Compound; Symmetry; Case; Functional; Remark; Result; measured
ordered In0.5Ga0.5Bi; P-4m2; (001) slab, 19.1 Å film; DFT (PBEsol); -; specific surface energy 0.29 J/m²; -
Nb2CN; P3m1; (11-20) slab, 8.1 Å film; DFT (PBE); -; vacuum work function 3.88 eV; -
SnGeO4; I41md; -; PBE+D3; doubtful: it includes the strain energy of another functional's geometry; enthalpy of formation -1.49 eV per atom; -
Si2CGe; R3m; arsenic on the carbon site (As_C), 1 in 7; DFT (PBEsol); -; average nearest-neighbor distance at the 4-coordinate dopant site 2.462 angstrom; -
AlIn5P6; Pm; sulfur on the phosphorus site (S_P) (site 3 of 6), 1 in 12; DFT (PBE); -; substitution energy E_sub 0.10 eV; -
ordered Hg0.5Zn0.5Se0.5Te0.5; P3m1; (11-20) slab, 12.9 Å film; HSE03; -; ionization energy 5.70 eV; -
ordered Ge0.125Si0.875; R3m; -; DFT (PBEsol); -; "a-axis lattice constant 3.861 angstrom; unit-cell parameter c 37.78 angstrom"; -
SiGe4C7; Cm; -; DFT-LDA; doubtful: it includes the strain energy of another functional's geometry; mixing energy relative to Si5C7 and Ge5C7 in the Cm structure 97.88 meV atom⁻¹; -
MnS (manganous sulfide); R-3m; -; DFT (PBE); -; highest spin moment of any atom 3.994 μB; MnS (α, Fm-3m): ordered moment = 5 μB (for Mn, low temperature, neutron diffraction)
Ag; -; (0001) film, about 12 Å thick, with Cu for the outermost Ag; DFT (PBE); -; density of states within about 0.2 eV of the Fermi energy 0.333 states/eV per atom; -
alpha-tungsten silicide; -; germanium on the silicon site (Ge_Si), 1 in 18; DFT (PBEsol); -; density of states within about 0.4 eV of the Fermi energy 0.133 states/eV per atom; -
Si2GeN4; Imma; neutral vacancy on the silicon sublattice (V_Si) (6-fold site), 28-atom cell, from the pure elements; PBE+D3(BJ); doubtful: it includes the strain energy of another functional's geometry; formation energy 8.79 eV; -
ordered Sn0.25Ge0.75Te; Cm; -; PET-MAD-S 1.6 (machine-learned potential); -; average volume per atom 29.2 Å³ per atom; -
IrO2; P42/mnm; neutral Ir vacancy, 24-atom cell, Ir-rich; r2SCAN meta-GGA; doubtful: it includes the strain energy of another functional's geometry; formation energy 3.79 eV; -
WS2 (tungsten(IV) sulfide); P63/mmc; free-standing 2D crystal, 5 layers; DFT (PBE); -; conduction band minimum below the vacuum level 3.90 eV; WS2 (R3m): electron affinity = 3.62 eV (film, 1 layer, inverse photoemission with UPS)
ordered MoS1.5Se0.5; P21/m; chlorine on the selenium site (Cl_Se), 1 in 4; r2SCAN+D3(BJ); -; "calculated maximum gap around the Fermi energy 0.612 eV; calculated electronic gap between occupied and empty levels 0.000 eV"; MoS1.5Se0.5 (alloy, P63/mmc): optical gap = 1.79 eV (1 layer, photoluminescence)